formula  space group  case  functional  remark  result  lab value
GeH3Cl (chlorogermane)  Cmc21  at 1 GPa  vdW-DF-C09  -  calculated smallest direct gap 4.761 eV  -
C18H12ClN3O3  P-1  at 2 GPa  rVV10  -  average volume per atom 9.0 Å³ per atom  C18H12ClN3O3 (P-1) at ambient pressure: volume 10.51 Å³/atom (293 K, diffraction)
FeCo2In intermetallic  P4/mmm  -  DFT (PBEsol)  -  local orbital moment on the most magnetic species 0.063 μB  -
Fe2PdNi5 intermetallic  Pbam  +1% biaxial strain parallel to (001)  N12  -  net spin moment 1.12 μB per atom  -
Pb2HgSTe2  I4/mmm  -  DFT (PBEsol)  -  enthalpy of formation -0.23 eV per atom  -
In3AlNAs3  P3m1  -  hybrid DFT (HSE06)  -  calculated bandgap energy 0.00 eV  -
MnAu6Li  C2/m  -  MACE-MPA-0 (machine-learned potential)  -  average volume per atom 17.2 Å³ per atom  -
LaScPtFeZn4  Amm2  -  r2SCAN+rVV10  -  enthalpy of formation -0.34 eV per atom  -
copper vanadium oxide CuV3O8  C2/m  +0.5% biaxial strain parallel to (010)  DFT (PBEsol)  doubtful: the result may have an error that comes from the set-up or the analysis  net spin moment 0.00 μB per atom  -
W2Au intermetallic  I4/mmm  -  OFR2  doubtful: it includes the strain energy of another functional's geometry  enthalpy of formation 0.41 eV per atom  -
C12H10Se2  P21/c  -  HISS  -  calculated bandgap energy 3.23 eV  -
Pt3Al4 intermetallic  R-3m  -  DFT (r2SCAN)  -  enthalpy of formation -1.03 eV per atom  -